compound  space group  case  theory  remark  result  observed
ordered Mg$_{0.5}$Zn$_{0.5}$O  No. 115  -  DFT-LDA  -  softest optical mode frequency at q = 0 (negative if unstable) 184.8 cm^-1; one-third of the trace of the high-frequency dielectric tensor 3.708; isotropically averaged refractive index n(λ → ∞) 1.925; birefringence (n$_e$ − n$_o$) -0.029  -
Na$_3$P  No. 225  -  MACE-MPA-0 (machine-learned potential)  -  softest optical mode frequency at q = 0 (negative if unstable) 99.51 cm^-1  -
CdZn3SeTe3  P3m1  at 1.5 GPa  Stillinger-Weber (force field)  -  softest optical mode frequency at q = 0 (negative if unstable) 40.64 cm^-1  -
ordered GaP$_{0.25}$As$_{0.75}$  No. 38  with the lattice vectors of In$_4$PAs$_3$  DFT (PBEsol)  -  softest optical mode frequency at q = 0 (negative if unstable) 67.75 cm^-1  -
LiLaVAs$_2$  No. 47  -  PET-OMat-S (machine-learned potential)  -  softest optical mode frequency at q = 0 (negative if unstable) 108.8 cm^-1  -
ordered In$_{0.25}$Ga$_{0.75}$Se  No. 156  -  r2SCAN+rVV10  -  softest optical mode frequency at q = 0 (negative if unstable) 19.07 cm^-1  -
Al$_4$PN$_3$  No. 215  -  MACE-MPA-0 (machine-learned potential)  -  softest optical mode frequency at q = 0 (negative if unstable) 215.7 cm^-1  -
ordered Sn$_{0.5}$Ge$_{0.5}$Bi$_2$Se$_4$  No. 12  -  rVV10  -  softest optical mode frequency at q = 0 (negative if unstable) -25.87 cm^-1  -
ordered Hf$_{0.2}$Zr$_{0.8}$O$_2$  No. 166  -  MACE-MPA-0 (machine-learned potential)  -  softest optical mode frequency at q = 0 (negative if unstable) 71.25 cm^-1  -
GaAl$_2$N$_3$  No. 71  biaxially strained by -2% in the (001) plane  DFT (PBE)  -  softest optical mode frequency at q = 0 (negative if unstable) 188.3 cm^-1; one-third of the trace of the high-frequency dielectric tensor 5.862; isotropically averaged refractive index n(λ → ∞) 2.421  GaAl2N3 (alloy, P63mc): refractive index = 2.211 (film, along c, prism coupling at 632.8 nm)
ordered InTe$_{0.5}$Se$_{0.5}$  No. 160  -  PET-OMAD-S+D3(BJ) (machine-learned potential)  -  softest optical mode frequency at q = 0 (negative if unstable) 33.94 cm^-1  -
Sn$_7$C  No. 215  under biaxial strain of -4.5% in the (001) plane, other dimensions fixed  DFT (PBE)  -  softest optical mode frequency at q = 0 (negative if unstable) 21.38 cm^-1  -
Co$_2$AuCu$_3$Sn$_6$  No. 149  -  MACE-MPA-0 (machine-learned potential)  -  softest optical mode frequency at q = 0 (negative if unstable) 61.31 cm^-1  -
4H-ZnSe  -  biaxially strained by +3.6% in the (0001) plane  DFT (PBEsol)  -  softest optical mode frequency at q = 0 (negative if unstable) 36.86 cm^-1  -
NbSe$_2$  -  isolated sheet, in-plane uniaxial ε = +1.5%, ⊥ shortest lattice translation  DFT (PBE)  -  softest optical mode frequency at q = 0 (negative if unstable) 123.0 cm^-1  -
ordered CuS$_{0.5}$Se$_{0.5}$  No. 160  -  MACE-MPA-0 (machine-learned potential)  -  softest optical mode frequency at q = 0 (negative if unstable) 61.17 cm^-1  -
ZnTiO$_3$  No. 33  biaxially strained by -1.5% in the (001) plane  PET-OMat-S+D3(BJ) (machine-learned potential)  -  softest optical mode frequency at q = 0 (negative if unstable) 94.56 cm^-1  -
ordered Cd$_{0.5}$Hg$_{0.5}$S$_{0.5}$Te$_{0.5}$  No. 160  at a pressure of 1 GPa  MACE-MPA-0 (machine-learned potential)  -  softest optical mode frequency at q = 0 (negative if unstable) 21.59 cm^-1  -
RuIr3O8  Cmmm  -  PET-OMat-S (machine-learned potential)  -  softest optical mode frequency at q = 0 (negative if unstable) 160.7 cm^-1  -
ordered CsO$_3$I$_{0.5}$Br$_{0.5}$  No. 8  -  DFT (PBEsol)  -  softest optical mode frequency at q = 0 (negative if unstable) 52.10 cm^-1; one-third of the trace of the high-frequency dielectric tensor 3.339; isotropically averaged refractive index n(λ → ∞) 1.827  -
ordered Sn$_{0.25}$Ge$_{0.25}$Si$_{0.5}$O$_2$  No. 47  -  MACE-MPA-0 (machine-learned potential)  -  softest optical mode frequency at q = 0 (negative if unstable) 51.41 cm^-1  -
In4O4TeSe  Cmmm  -  SevenNet-l3i5 (machine-learned potential)  -  softest optical mode frequency at q = 0 (negative if unstable) -89.34 cm^-1  -
cubic BAs  F-43m  +2.25% shear strain between [110] and [001]  DFT (PBEsol)  -  softest optical mode frequency at q = 0 (negative if unstable) 681.2 cm^-1; one-third of the trace of the high-frequency dielectric tensor 9.891; isotropically averaged refractive index n(λ → ∞) 3.145  unstrained BAs (F-43m): refractive index = 3.29 (at 657 nm, Fabry-Perot interference)
hexagonal diamond Sn  No. 194  -  GFN1-xTB (tight binding)  -  softest optical mode frequency at q = 0 (negative if unstable) 22.06 cm^-1  -
Sr$_3$Zr$_2$SnO$_9$  No. 123  -  SevenNet-l3i5 (machine-learned potential)  -  softest optical mode frequency at q = 0 (negative if unstable) -60.11 cm^-1  -
CuSe  No. 129  biaxially strained by +2.4% in the (001) plane  PBE+D3(BJ)  -  softest optical mode frequency at q = 0 (negative if unstable) 97.23 cm^-1  -
ordered Hg$_{0.5}$Zn$_{0.5}$Te  No. 160  biaxially strained by +1.2% in the (11$\bar{2}$0) plane  MACE-MPA-0 (machine-learned potential)  -  softest optical mode frequency at q = 0 (negative if unstable) 31.79 cm^-1  -
MnB2  P6/mmm  -  r2SCAN meta-GGA  not the ground state; doubtful  softest optical mode frequency at q = 0 (negative if unstable) 337.6 cm^-1  -
GaAl4Sb5  Cm  -  PET-OMat-S (machine-learned potential)  -  softest optical mode frequency at q = 0 (negative if unstable) 55.37 cm^-1  -
beta-quartz GeO$_2$  -  -  DFT (PBEsol)  -  softest optical mode frequency at q = 0 (negative if unstable) -109.1 cm^-1; one-third of the trace of the high-frequency dielectric tensor 2.813; isotropically averaged refractive index n(λ → ∞) 1.677; birefringence (n$_e$ − n$_o$) 0.012  GeO2 (P42/mnm): electronic permittivity = 4.1 (in the basal plane); GeO2 (hexagonal, P3121): size of the birefringence = 0.04; GeO2 (quartz, P3121): refractive index = 1.735
GdRu4Ga8  I4/mmm  -  PET-OMat-S (machine-learned potential)  -  softest optical mode frequency at q = 0 (negative if unstable) -43.31 cm^-1  -
La$_2$FeScO$_6$  No. 148  -  CHGNet 0.3.0 (machine-learned potential)  -  softest optical mode frequency at q = 0 (negative if unstable) -50.82 cm^-1  -